rev-vdW-DF2 predicts that a sheet of PtPdSe2S2 (Pc) (2 layers) has an ionisation energy of 5.21 eV. GGA-PBEsol gives a Ta-on-Nb substitution (TaNb) (site 5 of 5) in N8 Nb7 Ti1 (Pmm2) (14.3% Ta-doped) a density of states within about 0.4 eV of the Fermi energy of 0.272 states/eV per atom. LDA predicts that a Sb-on-Mg substitution (SbMg) in K1 Mg1 N2 Sc1 (P-4m2) (substitution level 1/8) (remark: doubtful: it includes the strain energy of another functional's geometry) has a substitution energy of 3.62 eV. LDA predicts that a neutral O vacancy (VO) (site 2 of 3) in theta-alumina (supercell size: 30 atoms) has a computed largest E_g near the Fermi energy of 3.435 eV and a computed HOMO-LUMO gap of 3.435 eV. When undoped Al2O3 (θ, C2/m) is measured, the band gap is 7.4 eV. GGA-PBEsol predicts that C1 Hf1 N1 Zr1 (R3m) has a density of states within about 0.4 eV of the Fermi energy of 0.243 states/eV per atom. MACE-MPA-0 (machine-learned potential) predicts that a neutral N vacancy (VN) (site 4 of 5) in In6 N5 P1 (P3m1) (vs. pure elements, 36 atoms/cell) has an E_f of 1.16 eV. GGA-PBEsol predicts that the (110) surface of rock-salt SnSe (Fm-3m) (14.9 Å film) has a specific surface energy of 0.44 J/m^2. rVV10 predicts that an ultrathin sheet of Hf1 Pt2 S6 (P-31m) (N = 2 layers) has an electron affinity χ of 4.85 eV. GGA-PBEsol gives In1 N3 Sc1 Y1 (I4mm) a unit-cell edge length a of 3.304 Å, a c-axis lattice parameter of 14.01 Å, a ρ_calc of 6.311 g cm⁻³, a mean NN distance of 2.251 Å and a minimum distance between any two atoms of 2.207 Å. SevenNet-l3i5 (machine-learned potential) gives the (11-20) face of Co3 Ru4 (R-3m) (3.9 Å thin film) a specific surface energy of 2.79 J/m^2. GGA-PBE predicts that β-BaZn₂As₂ (I4/mmm) has a density of states within about 0.4 eV of the Fermi energy of 0.062 states/eV per atom. r²SCAN predicts that galena (lead sulfide) has a computed band gap E_g of 0.71 eV. When it is measured, the band gap is 0.4 eV (298 K). r2SCAN+D3(BJ) predicts that an ultrathin sheet of S3 Se1 Sn1 Ta1 (Pm) (layer count 1) (remark: doubtful) has a workfunction of 5.37 eV. r²SCAN predicts that Cl2 Mg1 Na4 Te2 (I4/mmm) has an elastic-constant Debye temperature T_D of 248.3 K. GGA-PBE predicts that a Ga-on-Si substitution (GaSi) (site 2 of 3) in C4 Nb1 Si3 (P3m1) (substitution level 1/12) (remark: doubtful: the average over energy may be far from the value at the Fermi level itself, and can even change the other way) has a density of states within about 0.4 eV of the Fermi energy of 0.239 states/eV per atom. GGA-PBE gives a neutral Si vacancy (VSi) in Ge1 Si1 Ti2 (Pmmm) (supercell size: 32 atoms) a density of states within about 0.4 eV of the Fermi energy of 0.740 states/eV per atom. SevenNet-l3i5 (machine-learned potential) predicts that a Ga-on-Si substitution (GaSi) in 2H-silicon carbide (P6₃mc) (-0.75% biaxial strain in the (0001) plane, 1/18 doping) has a substitution energy of 1.67 eV. optB86b-vdW gives Al12 Ir3 Ni2 Rh6 Ru1 (Fmm2) a density of states within about 0.4 eV of the Fermi energy of 0.335 states/eV per atom. RPBE predicts that ScTaInC (P-6m2) (remark: doubtful: it includes the strain energy of another functional's geometry) has an E_f of -0.54 eV per atom. GGA-PBEsol predicts that Al6 As5 P1 (Cm) (remark: doubtful) has a CBM effective mass of 0.31 m_e. r²SCAN predicts that Ta substituting for Nb (next to 6 S) in NbSSe (P-6m2) (1 in 8) (remark: doubtful) has a density of states within about 0.4 eV of the Fermi energy of 0.649 states/eV per atom. r2SCAN+SOC predicts that the (11-20) surface of ZnSiBi2 (R3m) (9.0 Å film) has a computed band gap E_g of 0.00 eV. SCAN predicts that neutral Cu at an interstitial site (Cuᵢ) in Na3As-type sodium antimonide (supercell size: 24 atoms) (remark: doubtful: the moment doesn't fit the electron count, so bands are partly filled on this k-mesh) has a computed HOMO-LUMO gap of 0.000 eV. GGA-PBEsol predicts that Al3 Ga2 N6 Sc1 (Cm) has a polycrystalline P-wave velocity of 8.382 km s⁻¹, a shear sound speed (polycrystalline) of 4.494 km s⁻¹ and an elastic-constant Debye temperature T_D of 664.3 K. GGA-PBE predicts that La2 O8 Sb1 Ta1 (Cm) (remark: doubtful: it includes the strain energy of another functional's geometry) has a mixing enthalpy with respect to Cmc21 LaTaO₄ and Cmc21 LaSbO₄ of 1.434 meV per atom. GGA-PBEsol predicts that the (010) surface of InGaS3 (Cm) (5.8 Å film) has an ionisation energy of 6.24 eV. GGA-PBE gives the (111) face of cuprous oxide (Pn-3m) (7.3 Å thin film) a specific surface energy of 0.87 J/m^2. PET-OMAD-S (machine-learned potential) predicts that the (010) face of Cs1 Ga1 Se3 (P2₁/c) (19.2 Å thin film) has a specific surface energy of 0.10 J/m^2. PBE+D3(BJ) gives Sb2O2BrI (P4mm) a CBM effective mass of 0.36 m_e. GGA-PBE gives a neutral Cu-on-Ge antisite defect (CuGe) (site 1 of 2) in Al1 Cu1 Ge2 P4 (I-4) (supercell size: 32 atoms) a mean radial shift ⟨Δr⟩ of the defect's first neighbours (negative if inward) of -0.078 Å and a largest host-atom relaxation distance of 0.085 Å. r2SCAN+rVV10 predicts that an ultrathin sheet of Bi2 Ge1 Te4 (R-3m) (layer count 1) has an E_f of -0.15 eV per atom. r2SCAN0 predicts that CoP2 (P21/c) has a computed direct gap E_g,dir of 1.712 eV. As measured, it has a band gap of 0.34 eV (powder, temperature dependence of resistivity).